{"compound": "Ba2Pt6InAs", "space_group": "R-3m", "method": "r2SCAN", "formation energy [eV per atom]": -0.72}
{"compound": "YCr4Al8", "space_group": "I4/mmm", "method": "r2SCAN", "formation energy [eV per atom]": -0.31}
{"compound": "YPt4Au8", "space_group": "I4/mmm", "method": "r2SCAN", "volume [Å³ per atom]": 18.4}
{"compound": "Mg2Ag6Sn", "space_group": "C2/m", "method": "r2SCAN", "mean Bader basin volume (Mg) [Å³]": 6.3, "mean Bader basin volume (Ag) [Å³]": 21.0, "mean Bader basin volume (Sn) [Å³]": 25.6}
{"compound": "LaPt2Si2", "space_group": "P21/c", "method": "r2SCAN", "resistivity times mean free path along worst axis [×10⁻¹⁶ Ω m²]": 74.6}
{"compound": "Rb2K3OsO6", "space_group": "C2/m", "method": "r2SCAN", "distance to the next valence band of its spin [eV]": 1.31}
{"compound": "Ta2MnRu", "space_group": "P4/mmm", "method": "r2SCAN", "formation energy [eV per atom]": -0.23}
{"compound": "Mn20Si12C", "space_group": "P2/m", "method": "r2SCAN", "mean Bader basin volume (Mn) [Å³]": 11.0, "mean Bader basin volume (Si) [Å³]": 14.4, "mean Bader basin volume (C) [Å³]": 9.7}
{"compound": "SrPd4As2", "space_group": "Cmmm", "method": "r2SCAN", "field gradient Vzz (Sr) [×10²¹ V/m²]": -3.80, "field gradient's asymmetry (Sr)": 0.10, "quadrupole coupling size (Sr) [MHz]": 28.0, "highest NQR line (Sr) [MHz]": 4.66, "field gradient Vzz (As) [×10²¹ V/m²]": 15.3, "field gradient's asymmetry (As)": 0.17}
{"compound": "CdSb2H4F16", "space_group": "P-1", "method": "r²SCAN+rVV10", "electrons per atom (filled shells, H 1s)": 0.3, "band centre from the valence band top (filled shells, H 1s) [eV]": -5.40, "electrons per atom (filled shells, F 2p)": 5.6, "band centre from the valence band top (filled shells, F 2p) [eV]": -1.61}
{"compound": "C28H24N2S2", "space_group": "P-1", "method": "r²SCAN+rVV10", "electron mass (at 2° from a) [m_e]": 1.5, "electron mass (at 10° from [111]) [m_e]": 30}
{"compound": "Na2CrZr2S6", "space_group": "C2/m", "method": "r2SCAN", "formation energy [eV per atom]": -1.58}
{"compound": "Gd3ONSe2", "space_group": "C2/m", "method": "r2SCAN", "bulk modulus [GPa]": 75}
{"compound": "KSmPdO3", "space_group": "C2/m", "method": "HSE06", "remark": "4f levels left out", "calculated band gap [eV]": 2.41}
{"compound": "Cu4In3AlSe8", "space_group": "P1", "measured": "CuIn0.75Al0.25Se2 (alloy, I-42d): band gap = 1.2 eV (film, optical transmission)", "method": "HSE06", "calculated band gap with spin-orbit coupling [eV]": 1.05}
{"compound": "BaCaZnSe3", "space_group": "Cmcm", "method": "r²SCAN+rVV10", "nearest neighbours (Zn–Se) [Å]": 2.43, "nearest neighbours (Ca–Se) [Å]": 2.89, "nearest neighbours (Ba–Se) [Å]": 3.29}